DFT results

compound; symmetry; system; functional; remark; result; lab value
CaMg₅Pt₆; Cmmm, No. 65; (010) slab, 6.4 Å thick layer; r²SCAN; doubtful; density of states within about 0.2 eV of the Fermi level 0.437 states/eV per atom; -
YCuMo2O8; P-1; -; PET-OMat-S (machine-learned potential); -; elastic Debye temperature 411.4 K; -
Cs3As; P63cm; -; r²SCAN; -; "lattice constant a 10.85 Å; lattice constant c 11.25 Å"; a = 10.783, c = 11.147 Å (293 K, diffraction)
Ag₂SrTe₂; P3̄m1, No. 164; (112̄0) slab, 11.6 Å thick layer; HISS; -; electron affinity 2.81 eV; -
Hf2TiSnS8; P3m1; neutral Sn-on-S antisite (site 8 of 8), 36-atom cell; rVV10; doubtful; "net spin moment of the cell 0.122 μB; largest spin moment on one atom 0.031 μB"; -
Al₂C₄Ta₃Zr₃; P3m1, No. 156; Zn_Al defect (next to 6 Al, 3 Ta and 3 Zr), 1-in-6 replacement; MACE-MPA-0 (machine-learned potential); -; substitution energy 0.67 eV; -
GaPt₄Sr₂Zn₃; C222, No. 21; Mn_Pt defect (site 1 of 3), 1-in-12 replacement; r²SCAN; -; substitution energy 1.48 eV; -
Ge₃Mo₄V; I4/mcm, No. 140; (101) slab, 8.7 Å thick layer; PBEsol; -; surface energy 2.09 J/m2; -